Calculated properties

BeSi₃As₂ [#115] by HSE06 with spin-orbit coupling => minimum direct gap minus fundamental gap from HSE06 with spin-orbit coupling 0.11 eV, Eg(HSE06) − Eg(HSE06+SOC) 0.06 eV
Zr₂Co₅GeB₂ [#127] by r²SCAN => density 8.24 g/cc, formation energy ΔEcp relative to the most competing phases 85 meV per atom, cohesion energy 5.57 eV per atom, total density of states (TDOS) at EF 0.36 per eV per atom
bismuth beryllium indium telluride (BiBe₃₁InTe₃₁) [#160] by r²SCAN => net magnetic moment μ 0.00 Bohr magnetons per atom
PdSe [P63/mmc], (10-11) surface by r²SCAN => surface energy γ 0.48 J m-2
titanium molybdenum carbide (TiMo₃C₄) [#160], (01-15) face by r²SCAN => surface energy γ 3.06 J m-2
strontium bismuth oxide (Sr₂Bi₂O₇) [#74] by GGA-PBEsol => density 7.06 g/cc
PbFCl-type CaHCl [P4/nmm] by r²SCAN => enthalpy of formation -1.75 eV per atom; vs experiment: formation enthalpy = -504.2 kJ/mol (at 298 K)
KNa2Li6Sb3 [Immm] by r²SCAN => theoretical energy gap 1.41 eV
K₃RaSrBi₃S₈ [#166] by r2SCAN+rVV10 => shear modulus 27 GPa, elastic modulus 67 GPa
ordered Ni₂Ge₀.₅Si₀.₅ [#31] by r²SCAN => shear modulus 59 GPa, elastic modulus 160 GPa
Sr₄GeTe₂ (10-1) [#9] by r2SCAN+rVV10 => surface energy γ 0.67 J m-2
Zn₃Re₄Si₅O₆N₁₀ [#160], no spin by r²SCAN => density 8.04 g/cc, cohesion energy 5.55 eV per atom
SrTeI₆ [#148] by r²SCAN => theoretical energy gap 1.82 eV
Ni(BF₄)F [#62] by r2SCAN+U+rVV10 => enthalpy of formation -2.65 eV per atom
palladium vanadium molybdenum nitride (Pd₄VMo₇N₆) [#187] by r²SCAN => average volume per atom 11.6 Å3/atom
thallium titanium oxide (Tl₄TiO₄) [#82] by r²SCAN => ion-clamped dielectric constant (r²SCAN) 6.36
Cs₄NaSnWO₃F₉ (10-1) [#6] by r²SCAN => surface energy γ 0.22 J m-2
GeAs2O7 [Pa-3] by r²SCAN => theoretical energy gap 3.03 eV
HoPSe₄ [#2] by r2SCAN+rVV10 => interlayer slip barrier per unit area 6.46 meV Å⁻², interlayer slip barrier (harder-to-shear interface if there are two) 6.46 meV Å⁻²
Sc2TeSe2 [R-3m] by the study of doping limits (r2SCAN+rVV10, against HSE06's band edges) => p-type doping limit relative to the valence band maximum 0.21 eV, n-type doping limit below the conduction band minimum -0.05 eV
tungsten trioxide (WO₃) [#185] by PBE0 => enthalpy of formation -2.12 eV per atom; vs experiment: WO3 (P21/c): formation enthalpy = -201.45 kcal/mol (298 K, yellow form)
Cd2Al6Te11 [P21] by r2SCAN+rVV10 => density 4.85 g/cc, formation energy ΔEcp relative to the most competing phases 26 meV per atom, cohesion energy 3.29 eV per atom
Rb3Sc8S12 [P2/m], no spin by r2SCAN+rVV10 => density 3.21 g/cc, cohesion energy 5.28 eV per atom, total density of states (TDOS) at EF 0.286 per eV per atom
barium lead hafnium sulfide (BaPb₂Hf₂S₇) [#36] by r²SCAN => density 6.15 g/cc, formation energy ΔEcp relative to the most competing phases 36 meV per atom, cohesion energy 4.96 eV per atom